Computed values

BaYCu2O5 (P4/mmm, no. 123) / MACE-MPA-0 (machine-learned potential) / volume: 12.8 Å³ per atom
NiO (R-3m, no. 166) / MACE-MPA-0 (machine-learned potential) / volume: 9.6 Å³ per atom; vs observed: NiO (Fm-3m): volume 9.08 Å³/atom (diffraction)
Ge2HfSnO6 (I4mm, no. 107), at 6 GPa / DFT (PBEsol) / volume: 12.8 Å³ per atom
Co3NiSi8 (C2/m, no. 12), under biaxial strain of +1.5% in the (100) plane / DFT (PBEsol) / volume: 12.8 Å³ per atom
LuN (Fm-3m) / DFT (LDA) / volume: 12.6 Å³ per atom; vs observed: volume 13.53 Å³/atom (diffraction)
Mn4SSeTe2 (R3m) / DFT (PBE) / volume: 27.8 Å³ per atom
vacancy-ordered double perovskite Rb2SnBr6 / DFT (r2SCAN) / volume: 34.5 Å³ per atom
CoPtNi2Al4 (I4/mmm) / SevenNet-l3i5 (machine-learned potential) / volume: 12.7 Å³ per atom